{"formula": "Nb2O4BrCl", "sg": "Pmn21", "case": "(010) surface", "xc": "r2SCAN+rVV10", "E_vac − E_VBM (semilocal DFT) [eV]": 7.81, "CBM depth below vacuum (semi-local functional) [eV]": 5.81}
{"formula": "Al1 Cu1 Ge1 Se4 (001) surface", "sg": "I-4", "case": "against: TiO2", "xc": "r2SCAN+rVV10", "E_vac − E_VBM (semilocal DFT) [eV]": 5.12, "CBM depth below vacuum (semi-local functional) [eV]": 4.31}
{"formula": "Bi2 O8 Re1 Tl1 (001) surface", "sg": "C2/m", "xc": "r2SCAN meta-GGA", "E_vac − E_VBM (semilocal DFT) [eV]": 7.85, "CBM depth below vacuum (semi-local functional) [eV]": 5.39}
{"formula": "Al1 La2 O6 Sc1 (11-20) surface", "sg": "R-3", "case": "against: InP", "xc": "r2SCAN meta-GGA", "E_vac − E_VBM (semilocal DFT) [eV]": 6.40, "CBM depth below vacuum (semi-local functional) [eV]": 1.51}
{"formula": "Bi1 Cl6 Tl1 (0001) surface", "sg": "P312", "xc": "r2SCAN+rVV10", "E_vac − E_VBM (semilocal DFT) [eV]": 7.71, "CBM depth below vacuum (semi-local functional) [eV]": 5.77}
{"formula": "Ge1 P2 Pb1 S6 (10-1) surface", "sg": "P2_1", "xc": "r2SCAN+rVV10", "E_vac − E_VBM (semilocal DFT) [eV]": 6.00, "CBM depth below vacuum (semi-local functional) [eV]": 3.83}
{"formula": "alpha-GeSe", "sg": "Pnma", "case": "(100) surface", "xc": "r2SCAN+rVV10", "E_vac − E_VBM (semilocal DFT) [eV]": 4.88, "CBM depth below vacuum (semi-local functional) [eV]": 3.82, "experiment": "ionisation energy 5.12 eV (orthorhombic layered, (100) face, UPS); GeSe (Pnma): electron affinity 4.27 eV (ionisation energy less the band gap)"}
{"formula": "chalcopyrite CuAlTe2 (110) surface", "xc": "r2SCAN+rVV10", "E_vac − E_VBM (semilocal DFT) [eV]": 4.99, "CBM depth below vacuum (semi-local functional) [eV]": 3.31}
{"formula": "CdCl2", "sg": "P4/nmm", "case": "(113) surface", "xc": "r2SCAN+rVV10", "E_vac − E_VBM (semilocal DFT) [eV]": 8.39, "CBM depth below vacuum (semi-local functional) [eV]": 6.01}
{"formula": "NaPbIO6", "sg": "P312", "case": "(0001) surface", "xc": "r2SCAN+rVV10", "E_vac − E_VBM (semilocal DFT) [eV]": 6.72, "CBM depth below vacuum (semi-local functional) [eV]": 4.63}
{"formula": "In1 O4 Sb1 (010) surface", "sg": "P2/c", "xc": "r2SCAN+rVV10", "E_vac − E_VBM (semilocal DFT) [eV]": 7.69, "CBM depth below vacuum (semi-local functional) [eV]": 6.08}
{"formula": "O20 Pb2 Sn1 Ti7 (110) surface", "sg": "Cmm2", "case": "against: water", "xc": "r2SCAN+rVV10", "E_vac − E_VBM (semilocal DFT) [eV]": 7.65, "CBM depth below vacuum (semi-local functional) [eV]": 6.09, "driving force for photocatalytic hydrogen evolution at pH 7 (semilocal DFT) [eV]": -2.06, "semilocal DFT driving force for water oxidation at pH 7 [eV]": 2.39, "limiting driving force for water splitting at pH 7 (semilocal DFT) [eV]": -2.06}
{"formula": "Cu1 Ga1 Si1 Te4 (110) surface", "sg": "I-4", "case": "against: TiO2", "xc": "r2SCAN+rVV10", "E_vac − E_VBM (semilocal DFT) [eV]": 5.31, "CBM depth below vacuum (semi-local functional) [eV]": 4.22}